Formula & Space group & Case & measured & Functional & Remark & Net magnetic moment [μB per atom] \\
\hline
CdZnV4O8 & F-43m & - & - & GGA-PBE & - & 0.29 \\
NiCoIn & P3m1 & - & - & GGA-PBEsol & - & 0.51 \\
As2FeMnO6 & Cm, monoclinic & - & - & GGA-PBE & - & 0.83 \\
Fe3Li3O8Te & R-3m, rhombohedral & - & - & GGA-PBEsol & - & 0.87 \\
ordered CsFeCl1.5I1.5 & Cm, monoclinic & - & - & AM05+U & - & 0.80 \\
AlLa2O6Ru & P4/mmm, tetragonal & under 7.5 GPa pressure & - & GGA-PBEsol & doubtful & 0.00 \\
CoAg4 & P-1 & - & - & revPBE & - & 0.00 \\
cubic antiperovskite CMn3Zn & - & - & saturation moment per atom 0.6 μB (perovskite) & RPBE & - & 1.37 \\
ScLaBiFeO6 & R3 & - & - & PBE+U & not the ground state & 0.50 \\
FeNi & R-3m & - & FeNi (alloy, Fm-3m): saturation moment per atom 1.64 μB (magnetic induction) & LDA & - & 1.44 \\
Li2O6OsTa & R3, rhombohedral & - & - & revPBE & - & 0.25 \\
TiVO4 & Cmmm & on the lattice of TiNbO4 & - & GGA-PBEsol & - & 0.17 \\
FeMnNiPt & Pmmm, orthorhombic & -1.6% equibiaxial strain in (001) & - & GGA-PBEsol & - & 0.00 \\
S2Se2TaV & P3m1, trigonal & using the TaMoS2Se2 cell parameters & - & PBE+D3(BJ) & - & 0.15 \\
CrS3Ti & R3c, rhombohedral & - & - & LDA & - & 0.40 \\
HgMn5Se2Te4 & P3m1 & - & - & HSE & - & 2.08 \\
CuF2MnO2 & P21/c, monoclinic & - & - & r²SCAN & - & 0.67 \\
Co4Ga2O7 & P63/mmc, hexagonal & - & - & PBE+U & - & 0.00 \\
CdMn4S5 & R-3m, rhombohedral & - & - & GGA-PBEsol & - & 1.69 \\
Co3Ge2Pd2Si3 & Cmmm, orthorhombic & using the Ru3Pd2Ge2Si3 cell parameters & - & GGA-PBEsol & - & 0.17 \\
cubic perovskite barium ruthenate & - & under 4 GPa pressure & BaRuO3 (3C cubic perovskite, Pm-3m) at ambient pressure: saturation moment per atom 0.16 μB & r²SCAN & doubtful & 0.45 \\
Ni2Pt & I4/mmm, tetragonal & - & - & LDA (VWN) & - & 0.53 \\
Al3Mn3Rh2 & P-6m2, hexagonal & - & - & GGA-PBEsol & - & 1.29 \\
tetragonal NiO4Pr2 & I4/mmm, tetragonal & - & - & GGA-PBEsol & - & 0.42 \\
LaTiO3 & P3m1 & - & LaTiO3 (phase not stated): saturation moment per atom 0.0014 μB (polycrystal, 4.2 K, weak ferromagnet, approximate value) & GGA-PBEsol & - & 0.20 \\
Cl5O4Re2 & P1, triclinic & under biaxial strain of +1.5% in the (001) plane, other dimensions fixed & - & rev-vdW-DF2 & - & 0.09 \\
L21 Co2FeGe & - & - & saturation moment per atom 1.42 μB (polycrystal, saturation magnetisation at 5 K) & GGA-PBEsol & - & 1.34 \\
CoFePd2 & F-43m, cubic & using the FeCoNi2 cell parameters & - & GGA-PBE & - & 1.24 \\
SRO & I4/mcm, tetragonal & - & SrRuO3 (perovskite): saturation moment per atom 0.32 μB (approximate, ground state) & AM05 & - & 0.33 \\
LaLuNi2O6 & Imm2 & spins ferromagnetic & - & SCAN & - & 0.20 \\
ordered CrCl1.5I1.5 & Amm2, orthorhombic & using the Ti2Cl3I3 cell parameters & - & rev-vdW-DF2 & - & 0.75 \\
Ni3Pd & R-3m, rhombohedral & - & Ni0.75Pd0.25 (alloy, Fm-3m): saturation moment per atom 0.59 μB & GGA-PBEsol & - & 0.57 \\